rhombohedral Cd₂STe [R3m, No. 160]
functional: PBE
remark: doubtful
elastic constant C44: 11.80 GPa
Poisson's ratio (Hill average): 0.348
longitudinal speed of sound in a polycrystal: 3.415 km/s
transverse speed of sound in a polycrystal: 1.649 km/s
elastic Debye temperature: 174.8 K

monoclinic Pt₂GeSi [P2₁/m, No. 11], +3% biaxial strain in the (010) plane
functional: PBEsol
longest distance from Si to its first shell of neighbours: 2.957 Å
strain normal to the (010) plane: -3.671 %

Cu2InAlO4 [P2/m]
functional: PBEsol
remark: doubtful: it includes the strain energy of another functional's geometry
energy of formation: -1.58 eV/atom

trigonal CdZnTe₂ [P3m1, No. 156]
functional: PBE
energy of formation: -0.44 eV/atom

trigonal SiGe [P3m1, No. 156]
functional: PET-OMAD-S (machine-learned potential)
energy of formation: 0.01 eV/atom

rhombohedral YInN₂ [R3̄m, No. 166]
functional: SevenNet-l3i5 (machine-learned potential)
remark: without LO-TO splitting
top optical phonon: 546 cm-1

tetragonal Li₂Ag₂SeTe [P4mm, No. 99]
functional: PBEsol
remark: doubtful: the gap is so narrow that the bands may be inverted
mean electron mass: 0.07 m_e

tetragonal CdZn₄S₅ [I4̄m2, No. 119]
functional: B3LYP
calculated smallest direct gap: 3.125 eV
experiment: CdZn4S5 (alloy, F-43m): band gap 3.25 eV (film, 190 nm, optical absorption)